DFT results

Formula & Symmetry & Method & Remark & Result & experiment \\
\hline
CrSeI & F-43m, no. 216 & PBE & - & largest atom-resolved magnetic moment 2.89 μ_B; magnetization 0.41 T; min(E_non-FM) − E_FM 3 meV per magnetic atom & - \\
Tm3In & Pm-3m, no. 221 & r2SCAN & 4f moments left out & largest atom-resolved magnetic moment 0.32 μ_B; magnetization 0.15 T; Fermi-level spin polarization magnitude 48 %; min(E_non-FM) − E_FM 7.9 meV per magnetic atom & - \\
In3TiCl2F4 & P4/mmm, no. 123 & r2SCAN+U & - & largest atom-resolved magnetic moment 0.70 μ_B; magnetization 0.00 T; min(E_non-FM) − E_FM -28 meV per magnetic atom & - \\
La2CoPtO6 & R-3 & r2SCAN & - & largest atom-resolved magnetic moment 2.46 μ_B; magnetization 0.00 T; min(E_non-FM) − E_FM -5 meV per magnetic atom & La2CoPtO6 (monoclinic double perovskite, P21/c): ordered moment = 2.8 μB (for Co, 12 K, neutron powder diffraction) \\
Sr2CoGaO5 & Ima2 & r2SCAN & the magnetic order is undecided & largest atom-resolved magnetic moment 2.41 μ_B; magnetization 0.00 T; Fermi-level spin polarization magnitude 0.0 %; min(E_non-FM) − E_FM -4 meV per magnetic atom & - \\
Ac6Mn4P4O7 & P-4m2, no. 115 & r2SCAN & - & largest atom-resolved magnetic moment 3.81 μ_B; magnetization 0.00 T; min(E_non-FM) − E_FM -523 meV per magnetic atom & - \\
MnAs & Pnma, no. 62 & PBE & - & largest atom-resolved magnetic moment 1.87 μ_B; magnetization 0.74 T; Fermi-level spin polarization magnitude 20 %; min(E_non-FM) − E_FM 15 meV per magnetic atom & MnAs (P63/mmc): ordered moment = 3.3 μB (for Mn, 4 K, neutron diffraction), saturation magnetisation = 1.09 T (extrapolated to 0 K) \\
Li3NiF6 & P1, no. 1 & r2SCAN+U & the magnetic order is undecided & largest atom-resolved magnetic moment 0.92 μ_B; magnetization 0.12 T; min(E_non-FM) − E_FM 0.0 meV per magnetic atom & - \\
SrFeO3 & R-3m, no. 166 & r2SCAN & - & largest atom-resolved magnetic moment 3.51 μ_B; magnetization 0.61 T; Fermi-level spin polarization magnitude 100 %; min(E_non-FM) − E_FM 16 meV per magnetic atom & SrFeO3 (Pm-3m): saturation moment per atom = 0.7 μB (in a saturating field, 4 K, pulsed-field magnetization along [111]); SrFeO3 (cubic perovskite, Pm-3m): ordered moment = 2.7 μB (for Fe, 77 K, stoichiometric, helical order) \\
KThF4 & Pm, no. 6 & r2SCAN & - & largest atom-resolved magnetic moment 0.46 μ_B; magnetization 0.00 T; min(E_non-FM) − E_FM -27 meV per magnetic atom & - \\
Ca4EuO5 & I4/m, no. 87 & r2SCAN & - & largest atom-resolved magnetic moment 6.60 μ_B; magnetization 0.57 T; Fermi-level spin polarization magnitude 93 %; min(E_non-FM) − E_FM 4 meV per magnetic atom & - \\
Y2V2O3S2 & I4/mmm, no. 139 & r2SCANh & - & largest atom-resolved magnetic moment 1.91 μ_B; magnetization 0.00 T; min(E_non-FM) − E_FM -416 meV per magnetic atom & - \\